{"compound": "delafossite AgAlO2", "space_group": "R-3m", "system": "+0.8% biaxial strain in the (10-10) plane", "method": "r2SCAN+D4", "lowest zone-center optical phonon frequency (negative if imaginary) [cm⁻¹]": 95.93, "one-third of the trace of the high-frequency dielectric tensor": 5.338, "n_avg (long-wavelength limit, mean over directions)": 2.310}
{"compound": "ordered In0.75Ga0.25As", "space_group": "Pmm2", "method": "r2SCAN+D4", "calculated lowest direct bandgap [eV]": 0.236, "expt.": "In0.75Ga0.25As (alloy, F-43m): band gap 0.57 eV (13 K, photoluminescence)"}
{"compound": "Ra2AuInO4", "space_group": "P4/mmm", "system": "-0.75% biaxial strain in the (110) plane", "method": "DFT (PBEsol)", "calculated lowest direct bandgap [eV]": 1.505}
{"compound": "Pd8Ga", "space_group": "I4/mmm", "method": "HSE06 hybrid DFT", "E_f [eV/atom]": -0.3}
{"compound": "V3Cu2", "space_group": "I4/mmm", "method": "DFT (PBEsol)", "calculated band gap [eV]": 0.0}
{"compound": "Mn2FeAl", "space_group": "F-43m", "method": "PET-OMat-S (machine-learned potential)", "lowest zone-center optical phonon frequency (negative if imaginary) [cm⁻¹]": 207.6}
{"compound": "YAg2Zn2", "space_group": "I4/mmm", "method": "DFT (PBEsol)", "bulk elastic modulus [GPa]": 91}
{"compound": "Mn2CoGa", "space_group": "F-43m", "method": "MS2", "remark": "doubtful: the run may have ended in a false, metastable or unconverged electronic or spin state", "net spin moment [μ_B/atom]": 2.0, "expt.": "net moment 0.512 μB/atom (at 2 K, by magnetometry, on a single crystal)"}
{"compound": "ordered Sc0.25Ga0.25Al0.5N", "space_group": "Cm", "system": "-3% uniaxial strain along [001]", "method": "DFT (PBEsol)", "lattice parameter a [Å]": 11.78, "unit cell dimension b [Å]": 3.248, "length of lattice vector c [Å]": 5.415, "theoretical density [g/cc]": 4.065, "mean distance to the closest neighbouring atom [Å]": 1.915, "minimum first-shell distance around Al [Å]": 1.875}
{"compound": "Mg2La2Pd", "space_group": "I4/mmm", "system": "+3% biaxial strain in the (001) plane", "method": "DFT (PBEsol)", "remark": "doubtful", "near-Fermi-level density of states (DOS, window half-width ≈ 0.2 eV) [states/eV per atom]": 0.895}
{"compound": "HfTa2W3", "space_group": "P-3m1", "method": "r2SCAN meta-GGA", "theoretical density [g/cc]": 17.55, "mean distance to the closest neighbouring atom [Å]": 2.766, "lattice parameter a [Å]": 4.618, "length of lattice vector c [Å]": 5.595, "mean Hf-site bond distance (CN = 8) [Å]": 2.829}
{"compound": "ordered La3AsSe1.5S0.5", "space_group": "C2", "system": "on the lattice of La6P2Se3S", "method": "HSE06 hybrid DFT", "calculated band gap [eV]": 0.0}
{"compound": "IrSnSe", "space_group": "P21/c", "method": "mBJ", "calculated lowest direct bandgap [eV]": 0.991}
{"compound": "YSbO4", "space_group": "I41/a", "method": "r2SCAN meta-GGA", "electron effective mass [mₑ]": 0.43}
{"compound": "Au3Zn", "space_group": "I4/mmm", "method": "vdW-DF-C09", "E_f [eV/atom]": -0.1}
{"compound": "NbPdZn2", "space_group": "P4/mmm", "method": "r2SCAN meta-GGA", "in-plane ρλ product [10⁻¹⁶ Ω m²]": 10.54, "product of resistivity and electron mean free path along the c direction [10⁻¹⁶ Ω m²]": 14.93}